First-principles data

formula	symmetry	theory	remark	result	measured
V$_{16}$Se$_{15}$I	Cm, no. 8	r2SCAN meta-GGA	-	largest atomic magnetic moment 2.42 μB; magnetization 0.00 T; absolute spin polarisation at the Fermi level 0.00 %; energy advantage of parallel spin alignment over the best alternative arrangement -208 meV per magnetic atom	-
Li$_4$Cr$_3$Ti$_3$V$_2$O$_{16}$	Cm, no. 8	r2SCAN meta-GGA	-	largest atomic magnetic moment 2.36 μB; magnetization 0.25 T; energy advantage of parallel spin alignment over the best alternative arrangement -3 meV per magnetic atom	-
kagome-staircase nickel orthovanadate	-	r2SCAN meta-GGA	the magnetic order is undecided	largest atomic magnetic moment 1.61 μB; magnetization 0.17 T; energy advantage of parallel spin alignment over the best alternative arrangement -2 meV per magnetic atom	ordered moment = 2.28 μB (single crystal, for Ni, 0.1 K, single-crystal neutron diffraction)
FeAlTiO$_5$	C2/m, no. 12	r²SCAN+U	-	largest atomic magnetic moment 3.81 μB; magnetization 0.00 T; energy advantage of parallel spin alignment over the best alternative arrangement -58 meV per magnetic atom	-
Cs$_{24}$Cr$_7$NbO$_{28}$	P1, no. 1	HSE06 hybrid DFT	the magnetic order is undecided	largest atomic magnetic moment 2.13 μB; energy advantage of parallel spin alignment over the best alternative arrangement -28.1 meV per magnetic atom	-
inverse spinel FeGa$_2$O$_4$	Imma, no. 74	r²SCAN+U	-	largest atomic magnetic moment 3.44 μB; magnetization 0.00 T; energy advantage of parallel spin alignment over the best alternative arrangement -22 meV per magnetic atom	-
NiAs-type nickel(II) telluride	-	r2SCAN meta-GGA	the magnetic order is undecided	largest atomic magnetic moment 0.54 μB; magnetization 0.00 T; absolute spin polarisation at the Fermi level 0.00 %; energy advantage of parallel spin alignment over the best alternative arrangement -3 meV per magnetic atom	-
UCo$_3$Si$_2$	C2/m, no. 12	r²SCAN+rVV10	the magnetic order is undecided	largest atomic magnetic moment 1.76 μB; magnetization 0.15 T; absolute spin polarisation at the Fermi level 12 %	-
Sr$_2$MnO$_4$	I4/mmm, no. 139	r²SCAN+U	-	largest atomic magnetic moment 2.55 μB; magnetization 0.00 T; energy advantage of parallel spin alignment over the best alternative arrangement -57 meV per magnetic atom	ordered moment = 2.42 μB (K2NiF4 type, for Mn, along c, neutron diffraction)
Ag$_8$Cd$_4$CoSn$_3$Se$_{12}$S$_4$	Cm, no. 8	r²SCAN+rVV10	-	largest atomic magnetic moment 1.89 μB; magnetization 0.01 T	-
LaCoGe	P4/nmm, no. 129	r2SCAN meta-GGA	-	largest atomic magnetic moment 1.47 μB; magnetization 0.00 T; absolute spin polarisation at the Fermi level 0.00 %; energy advantage of parallel spin alignment over the best alternative arrangement -40 meV per magnetic atom	-
HfZrN	P3m1, no. 156	r2SCAN meta-GGA	-	largest atomic magnetic moment 0.04 μB; magnetization 0.05 T; absolute spin polarisation at the Fermi level 14 %	-